DFT results

## InGaAlP3 [Imm2], +2% biaxial strain in the (001) plane
MACE-MPA-0 (machine-learned potential) results
total energy per atom referenced to zero strain: 5.965 meV per atom
average in-plane stress (tensile positive): 2.061 GPa

## W2SSe3 [P3m1], +1% uniaxial strain along [1-100]
SevenNet-l3i5+D3(BJ) (machine-learned potential) results
mean atomic volume: 19.3 Å³/atom

## rock-salt lead selenide [Fm-3m, #225]
DFT (LDA) results
mean atomic volume: 27.7 Å³/atom
measured: volume = 28.67 Å³/atom (298 K, diffraction)

## NaNiMnO4 [Imma, #74]
PBE+U results
mean atomic volume: 11.3 Å³/atom